Simulation summary

[r2SCAN] Hf₂OCl₅ (I4/mmm, no. 139), -1% equibiaxial strain in (001): density of states within about 0.2 eV of the Fermi level = 0.303 states/eV per atom, energy relative to the unstrained cell = 2.948 meV/atom, mean in-plane stress, positive in tension = -1.644 GPa
[r2SCAN+rVV10] OsRbCsO₄ (I4̄, no. 82): formation energy = -1.47 eV per atom
[r2SCAN] MnNiAl2 (P4/mmm): density of states within about 0.2 eV of the Fermi level = 0.461 states/eV per atom, mean Fermi velocity = 4.578 10⁵ m/s, spin polarisation near the Fermi level = 7.86 %, largest spin moment on one atom = 3.053 μB
[HSE06] MgV2O5 (Cmcm), +2.25% shear strain between [001] and [100]: net magnetic moment = 0.25 μB per atom
[PBEsol] In₃Cu₂Ti₃ (P6̄2m, no. 189): density of states within about 0.2 eV of the Fermi level = 0.909 states/eV per atom, spin polarisation near the Fermi level = -8.42 %, largest spin moment on one atom = 0.059 μB
[HSE06] Sr₂GeF₈ (C2/m, no. 12): calculated band gap = 7.59 eV
[HSE06+D3] WSe₂ (P6̄m2, no. 187), +1.5% equibiaxial strain in (0001): calculated smallest direct gap = 1.856 eV, hole mass (harmonic mean over directions) = 0.786 m_e, energy relative to the unstrained cell = 6.807 meV/atom, mean in-plane stress, positive in tension = 3.484 GPa [experiment: WSe2 (monolayer, P63/mmc): hole mass 0.45 m_e (monolayer, temperature dependence of Shubnikov-de Haas oscillation amplitude); unstrained WSe2 (2H, P63/mmc): smallest direct gap 1.78 eV (single crystal, 117 K, A exciton series limit, n = 2 to 5, thickness above 200 nm, exciton absorption series)]
[PBEsol] Y2Mn3NiSi4 (P-4m2): volume = 14.9 Å³ per atom
[PET-OMat-S (machine-learned potential)] Al₂CoRh₂ (I4/mmm, no. 139): volume = 13.7 Å³ per atom
[r2SCAN] Bi₂MgN (P6₃/mmc, no. 194) (remark: doubtful): density of states within about 0.2 eV of the Fermi level = 0.381 states/eV per atom
[LAK] Mo₂Ge (P3̄1m, no. 162) (remark: doubtful: it includes the strain energy of another functional's geometry): formation energy = 0.41 eV per atom
[SCAN] SnCdTe₂ (P4/mmm, no. 123), constrained to the PbSnTe₂ lattice: calculated band gap = 0.00 eV
[PBEsol+DMFT] RuWMoO8 (Cm), -0.75% biaxial strain in the (100) plane: largest lasting moment of a d shell in the paramagnet = 0.312 μB, largest instantaneous moment of a d shell = 1.580 μB, mass enhancement of the quasiparticles = 1.233
[HSE06+D3] SO₂ (Aea2, no. 41): volume = 19.0 Å³ per atom [experiment: volume 18.45 Å³/atom (143 K, diffraction)]
[LDA] Sc₄CSeS₂ (Cmme, no. 67) (remark: doubtful: it includes the strain energy of another functional's geometry): formation energy = -1.64 eV per atom
[HSE12s] Bi₂LuLa (P4/mmm, no. 123): calculated band gap = 0.00 eV